Simulation summary

We ran rev-vdW-DF2 on ScGe2SbSe5 (P3m1) and found that its atomic volume is 24.1 Å³/atom.

We ran MACE-MPA-0 (machine-learned potential) on B2NSb (P-6m2) (remark: doubtful: it includes the strain energy of another functional's geometry) and found that its E_f is 1.68 eV per atom.

We ran DFT (PBEsol) on a two-dimensional (2D) nanosheet of molybdenum(IV) telluride (in-plane ε_xx = ε_yy = +1%) and found that its computed band gap E_g is 1.12 eV.

When sodium bismuth tetrafluoride (R-3m) is calculated with DFT (LDA) (remark: without LO-TO splitting), the ω_max(Γ) is 443 cm-1.

We ran rSCAN on MgZnSSe (P3m1) and found that its atomic volume is 22.7 Å³/atom.

We ran PET-OMat-S (machine-learned potential) on Heusler AlRu2Ta (Fm-3m) (at a pressure of 10 GPa) and found that its atomic volume is 14.2 Å³/atom.

We ran hybrid DFT (HSE06) on NaInS2 (R-3m) (+2.4% biaxial strain in the (0001) plane) and found that its computed direct gap E_g,dir is 2.825 eV.

We ran DFT (r2SCAN) on B1 lithium chloride (+3% (110) biaxial strain) and found that its static ε_r is 17.3. In the lab, unstrained LiCl (Fm-3m) shows a static permittivity of 11.05 (298 K, at 2 MHz).

We ran HSEsol on Al4ScBN6 (P3m1) and found that its computed band gap E_g is 3.54 eV.

When ordered Y3Sc0.5Ga0.5N4 (C2/m) is calculated with r²SCAN+rVV10, the electron effective mass m* is 0.25 mₑ.

When Al7SrBaGe (P4mm) (biaxially strained by +3% in the (001) plane, cell otherwise fixed) is calculated with PET-OMat-S (machine-learned potential), the strain energy per atom is 13.14 meV/atom and the average in-plane stress (tensile positive) is 2.804 GPa.

When RbYAg8 (C2/m) is calculated with PET-OMAD-S (machine-learned potential) (remark: without LO-TO splitting), the ω_max(Γ) is 171 cm-1.

When Li2CoMn3O8 (R3m) (-0.5% biaxial strain in the (0001) plane) is calculated with DFT (PBEsol), the atomic volume is 9.4 Å³/atom.

We ran DFT (PBEsol) on Sn2InAu (P-3m1) and found that its E_f is -0.10 eV per atom.

We ran GFN1-xTB (tight binding) on ordered Ga0.75Al0.25P0.5As0.5 (Pmm2) (+2% uniaxial deformation along [001]) and found that its atomic volume is 22.9 Å³/atom.

When Mn3AgN (P-4m2) (-1% biaxial strain in the (001) plane) is calculated with DFT (PBEsol), the atomic volume is 11.4 Å³/atom. In the lab, unstrained Mn3AgN (Pm-3m) shows a volume of 12.99 Å³/atom (diffraction).